Calculated properties

[optB86b-vdW] NbBr₂Cl₃ (#194): net magnetic moment μ = 0.0 μ_B/atom
[HSE] MnCrO4 (P21/c): volume per atom = 9 Å^3/atom [lab value: MnCrO4 (Cmcm): volume = 12.84 Å³/atom (298 K, diffraction)]
[r²SCAN] LiTlCaO₃ (#44): ΔH_f = -1.9 eV per atom
[r²SCAN] Na2Pd3H9 (P-3m1): ΔH_f = -0.2 eV per atom
[r²SCAN] La₂ZrO₂N₂ (#139): ΔH_f = -2.6 eV per atom
[r²SCAN] SrAlF₅ (#11): density = 4.02 g/cm^3, E_coh = 5.41 eV per atom
[GGA-PBEsol] Na₂B₂F₇(BF₄) (#1): density = 2.22 g/cm^3
[HSE] SrSO4 (I41/a): ΔH_f = -2.3 eV per atom [lab value: SrSO4 (Pnma): formation enthalpy = -1453.1 kJ/mol (298 K)]
[r2SCANh] Ca₂AlNbO₆ (#87): net magnetic moment μ = 0.0 μ_B/atom
[HSE] Ruddlesden-Popper Ba2PbO4 (I4/mmm): theoretical bandgap = 2.4 eV [lab value: band gap = 1.45 eV (powder, diffuse reflectance)]
[r²SCAN] NaReO₄ (#63): bulk modulus = 12 GPa
[r²SCAN] Y₂Co₃Zn₁₄ (#166): volume per atom = 15 Å^3/atom
[r²SCAN] C40 VSi2 (P6422) (remark: the magnetic order is undecided): largest atom-resolved magnetic moment = 0.18 μ_B, spontaneous magnetization = 0.06 T, Fermi-level spin polarization magnitude = 16 %, energy by which FM order is favored over the best competing order = 1 meV per magnetic atom
[r2SCAN+D3] TaS2 (R-3m): ΔH_f = -1.2 eV per atom [lab value: TaS2 (P63/mmc): formation enthalpy = -1.223 eV/atom (powder, Kubaschewski's thermochemical tables)]
[GGA-PBE] La₂ZrO₅ (#12): net magnetic moment μ = 0.0 μ_B/atom
[GGA-PBE] LaAlHfO₅ (#15): density = 6.34 g/cm^3, energy above the convex hull of competing phases = 24 meV/atom, E_coh = 7.04 eV per atom
[r2SCAN+U] FeVO₄ (#9): energy by which FM order is favored over the best competing order = -110 meV per magnetic atom
[r²SCAN] NbSBr (#160): r2SCAN high-frequency relative permittivity = 10.09
[HSE] KSn₂I₅ (#140): theoretical minimum direct band gap = 2.08 eV
[r2SCAN+rVV10] TaBS (#164): smallest principal value of the plasma frequency tensor = 0.64 eV, largest plasma energy ħω_p along any direction = 3.62 eV, RMS Fermi velocity v_F,rms = 5.41 10⁵ m/s, ρ × λ = 35.6 10⁻¹⁶ Ω m², minimum ρλ over the transport axes = 24.1 10⁻¹⁶ Ω m², highest ρλ among the transport axes = 918.7 10⁻¹⁶ Ω m²
[HSE] CsMgF3 (Pm-3m): net magnetic moment μ = 0.0 μ_B/atom
[r2SCAN+rVV10] CrTiO3 (R32): volume per atom = 10 Å^3/atom
[r2SCAN0] MgBe₂F₆ (#5): volume per atom = 13 Å^3/atom
[HSE] RbLuTe2 (P63/mmc): theoretical minimum direct band gap = 2.52 eV